{"formula": "cubic cadmium selenide", "sg": "F-43m, cubic", "expt.": "CdSe (P63mc): volume = 28.05 Å³/atom (diffraction)", "xc": "DFT-LDA", "volume [Å^3/atom]": 27.2}
{"formula": "orthorhombic RuIr2NbO8", "sg": "Cmm2, orthorhombic", "xc": "GGA-PBEsol", "heat of formation [eV/atom]": -1.42}
{"formula": "orthorhombic CaSrTi2O6", "sg": "Amm2, orthorhombic", "case": "-2% biaxial strain in the (001) plane", "xc": "r²SCAN", "CBM effective mass [m_0]": 0.66}
{"formula": "monoclinic InGa2Al3P6", "sg": "Pm, monoclinic", "case": "+1.5% biaxial strain in the (010) plane, other dimensions held", "xc": "GFN1-xTB (tight binding)", "strain energy [meV/atom]": 5.033, "average of the two in-plane principal stresses (tension taken as positive) [GPa]": 2.328}